Computed values

Measurements on Lu2O3 (Ia-3) find a formation enthalpy of -1878.2 kJ/mol (298.15 K). At the HSE06+D3 level, lutetium oxide (Lu2O3) (space group Ia-3, no. 206) shows an enthalpy of formation of -3.76 eV/atom.
When B4C (rhombohedral boron carbide, R-3m) is measured, the bulk modulus is 243 GPa (single crystal, single-crystal synchrotron XRD in diamond anvil cell to 74 GPa). According to revPBE+D3, boron carbide (B4C) (space group Cm, no. 8) has a bulk modulus K of 243 GPa.
According to HSE06 hybrid DFT, orthorhombic calcium bromide has a calculated bandgap energy of 5.87 eV.
According to GGA-PBE, MgNb2O6 (space group Pbcn) (remark: of the electrons alone, at long wavelengths) has an optical index n of 2.20 and a birefringence δ of 0.219.
Measurements on Mn2SiO4 (Pnma) find an ordered moment of 5 μB (orthorhombic, for Mn, 4.2 K). According to r²SCANh, manganese orthosilicate olivine has a spin moment of manganese of 4.25 μ_B.
At the G₀W₀@r²SCAN level, cubic CsPbCl3 (space group Pm-3m) (on the r2SCAN+rVV10 structure) shows a calculated bandgap energy of 3.79 eV.
Experiment gives Mg3Al2Si3O12 (Ia-3d) a band gap of 8.7 eV (pyrope, 300 K, normal-incidence specular reflectance). According to B3LYP, pyrope (Mg3Al2Si3O12) (r2SCAN-optimized structure) has a calculated bandgap energy of 7.52 eV.
At the G₀W₀@PBE level, bismuth zinc oxyborate (Bi2ZnB2O7) (space group Pba2, no. 32) (r2SCAN-optimized structure) shows a calculated minimum direct energy gap of 4.31 eV.
In the lab, CdSnAs2 (I-42d) shows a = 6.09, c = 11.94 Å. According to r2SCAN meta-GGA, chalcopyrite cadmium tin arsenide has a cell length a of 6.149 Å and a lattice parameter c of 12.023 Å.
At the GGA-PBEsol level, Ca2N (space group R-3m) shows a C33 of 56.6 GPa, a C44 of 3.5 GPa and a C66 of 38.1 GPa.
Experimentally, ZrPd3 (P63/mmc) has a volume of 15.74 Å³/atom (diffraction). According to LAK, D024 ZrPd3 (space group P63/mmc) has a mean atomic volume of 17.0 Å³ per atom.
According to RPBE, Li2In2SiSe6 (space group Cc, no. 9) has an enthalpy of formation of -0.73 eV/atom.